First-principles data

r2SCAN+rVV10 with the gap of HSE06, with independent particles predicts that Bi2CdBa2 in Cmc21 has a film extinction coefficient at 193 nm of 1.78 and a refractive index n of the film at 193 nm of 0.99.
DFT-HSE06 gives Zn3Sn2O7 in Cmc21 a calculated min. direct gap of 2.99 eV.
rev-vdW-DF2 gives Bi2SrSe4 in R-3m a calculated E_gap of 0.53 eV.
DFT-r2SCAN predicts that ordered Mg0.5Cd0.5Ag3 in Pmm2 has a magnetic moment per atom of 0.00 μB per atom.
derived from AMSET without the carriers' screening of phonons (r2SCAN's bands fitted to HSE06's, with spin-orbit coupling), and from the phonons' Boltzmann equation (r2SCAN+rVV10) predicts that PdSrTeO6 in P-31c (temperature: 600, bands: hse06, carriers: electrons, doping: 19) has a maximum n-type thermoelectric figure of merit at 600 K (κL scaled from 300 K) of 0.0349.
AMSET without the carriers' screening of phonons (r2SCAN's bands fitted to HSE06's, with spin-orbit coupling) predicts that Ga4GeSb2Te in I-42m has an AMSET thermopower at 600 K for 10¹⁹ cm⁻³ hole doping of 319 μV K⁻¹, an inverse hole lifetime due to polar phonons in the impurity-free crystal at 600 K of 19.9 per ps, a fraction of hole scattering due to polar phonons in the pure crystal at 600 K of 80 % and an AMSET electrical conductivity at 600 K for a hole concentration of 10¹⁹ cm⁻³ of 216 S/cm.
r2SCAN+rVV10 gives Ni2HoGe2 in I4/mmm a mass density of 9.14 g/cm^3, an E_hull (compound itself excluded from the hull) of -42 meV atom⁻¹ and a total density of states (TDOS) at EF of 0.60 per eV per atom.
DFT-r2SCAN predicts that GaMnYO5 in Pbam has a maximum on-site magnetic moment of 2.49 μB, a magnetization of 0.00 T and an energy gain of the FM state over the most stable alternative spin configuration of -1 meV per magnetic atom.
In the lab, TaC (Fm-3m) shows a plasma energy of 7.9 eV (fit to optical phase data). r2SCAN, from the optical spectrum predicts that rock-salt TaC has a plasma frequency of the conduction electrons of 8.44 eV.
r2SCAN+rVV10 gives BiRhNa(001) in Pnma an electron work function of 2.34 eV.
DFT-HSE06 gives Sc2Sr2O5 in Cmce a calculated min. direct gap of 4.94 eV, a mass density of 5.03 g/cm^3 and an E_hull (compound itself excluded from the hull) of 212 meV atom⁻¹.
DFT-r2SCAN gives Be3Ta in R-3m an enthalpy of formation of -0.26 eV per atom.